Calculated properties

Crystal	Space group	System	Method	Remark	Result	experiment
spinel magnesium orthogermanate	-	P = 6 GPa	HSE06@PBE	-	calculated direct gap E_g,dir 5.402 eV	Mg2GeO4 (spinel, Fd-3m): optical gap 5.1 eV (film, spectroscopic ellipsometry)
NbZr₂CN₂	Imm2	-	PET-OMAD-S (machine-learned potential)	-	frequency of the lowest Γ-point optical mode (negative values denote imaginary frequencies) 169.7 cm⁻¹	-
ScInAlN₃	P3m1	-	TPSS	-	heat of formation -0.94 eV per atom	-
LaPtIn3	I4mm	-2% biaxial strain in the (001) plane	PET-OMAD-S (machine-learned potential)	-	frequency of the lowest Γ-point optical mode (negative values denote imaginary frequencies) 46.95 cm⁻¹	-
ordered In₀.₈Ga₀.₂As	Imm2	uniaxial strain ε = -2% along [100]	PET-OMAD-S (machine-learned potential)	-	volume per atom 26.8 Å^3/atom	-
ordered Si₀.₅Ge₀.₅Cl₂	Pmn2₁	-	SCAN+rVV10	-	calculated VBM–CBM gap 2.16 eV	-
pyrite-type lead dioxide	-	[110]–[001] shear strain: +3%	DFT (PBEsol)	-	ΔE vs. the undeformed cell 2.461 meV atom⁻¹; shear stress 2.034 GPa	-
CsK₂YNb₂O₈	P3̄m1	-	r²SCAN+D3(BJ)	-	calculated VBM–CBM gap 4.89 eV	-
Mo₆CoCu	Pm3̄	-	BLYP	-	electronic density of states near the Fermi level (within about 0.2 eV) 1.164 states/eV per atom; spin polarization near the Fermi level -15.57 %	-
LaCuSnS₃	P2₁/m	in the unit cell of YCuSnS₃	HSE06 hybrid DFT	-	calculated direct gap E_g,dir 2.285 eV	-
CsK4CuO2Se	P4/mmm	+1.5% uniaxial strain along [001]	r2SCAN meta-GGA	without LO-TO splitting	highest optical phonon frequency at Γ 625 cm⁻¹	-
Pd₂AuZn₃	P4/mmm	-	PET-OMAD-S (machine-learned potential)	-	volume per atom 14.2 Å^3/atom	-
Ta2GaC	R3m	-	r²SCAN+SOC	-	electronic density of states near the Fermi level (within about 0.2 eV) 0.347 states/eV per atom; average band velocity magnitude at E_F 5.228 10⁵ m/s	-
CaZn3SeTeS2	Pmm2	-	HSE06 hybrid DFT	-	Θ_D (elastic) 233.9 K	-
MgAg2SnSe4	I-42m	-	HSE06 hybrid DFT	-	calculated direct gap E_g,dir 1.016 eV; hole effective mass (harmonic mean over directions) 0.314 m_e	-
Tl2HSeBr	P21/m	-	MACE-MPA-0 (machine-learned potential)	doubtful: it relaxed to a cell whose proportions differ from the given one's by over 8%	volume per atom 31.0 Å^3/atom	-
ZrAuHg₄	P6/mmm	-	SevenNet-l3i5 (machine-learned potential)	-	frequency of the lowest Γ-point optical mode (negative values denote imaginary frequencies) 26.80 cm⁻¹	-
ordered Mg₀.₅Cd₀.₂₅Zn₀.₂₅O	P4̄m2	-	DFT (PBEsol)	-	incompressibility 123 GPa	-
MgLiVO4	Cmcm	at 10 GPa	PET-OMAD-S+D3(BJ) (machine-learned potential)	-	volume per atom 9.6 Å^3/atom	MgLiVO4 (Cmcm) at ambient pressure: volume 10.80 Å³/atom (293 K, diffraction)
Ba₃B₂Hf₃O₁₂	P6̄2m	-	r²SCAN+D3(BJ)-ATM	doubtful	hole effective mass (harmonic mean over directions) 2.737 m_e	-
PbZn₂Te₃	Imm2	in the unit cell of HgZn₂Te₃	DFT (PBEsol)	without LO-TO splitting	highest optical phonon frequency at Γ 213 cm⁻¹	-
perovskite YGaO₃	-	-	HSE06 hybrid DFT	-	heat of formation -2.85 eV per atom	-
TaTiSi₄	Amm2	-	TM	-	electronic density of states near the Fermi level (within about 0.2 eV) 0.427 states/eV per atom	-
Au₂InSn₇	P1	-	HSE06 hybrid DFT	-	heat of formation -0.02 eV per atom	-